Computed values

1. UN2 (Fm-3m): DFT-r2SCAN volume per atom 12.2 Å^3/atom [measured: volume 12.48 Å³/atom (diffraction)]
2. Cu₂InAlS₄ (Fmm2): SevenNet-0 (machine-learned potential) volume per atom 20.1 Å^3/atom
3. Rh₄CoAl₅ (P4/mmm), (110) surface, 8.3 Å thick film: HISS density of states within about 0.2 eV of the Fermi energy 0.240 states/eV per atom, degree of spin polarisation around EF -1.18 %, maximum local spin moment 1.695 Bohr magnetons
4. BaH₅O₃Br (P4/nmm): r²SCAN+D3(BJ) lattice parameter along the a axis 4.556 Å, c lattice constant 11.66 Å [measured: a = 4.557, c = 11.718 Å (diffraction)]
5. Ti₂PtNiAl₂ (P-6m2): r²SCAN+SOC density of states within about 0.4 eV of the Fermi energy 0.756 states/eV per atom
6. SnGe2N4 (Fd-3m), neutral Ge vacancy, 28-atom cell: r²SCAN+D3(BJ) net μ_spin per cell 4 Bohr magnetons, maximum local spin moment 0.611 Bohr magnetons
7. Zr₅Ti₃N₄ (Pmm2), neutral Ti-on-Zr antisite defect (site 3 of 4), cell size N_atoms = 36: DFT-r2SCAN average outward displacement of the defect's nearest neighbors -0.081 Å, largest host-atom relaxation distance 0.105 Å
8. BaCo₂Ge₂ (I4/mmm): DFT-PBEsol density of states within about 0.4 eV of the Fermi energy 0.534 states/eV per atom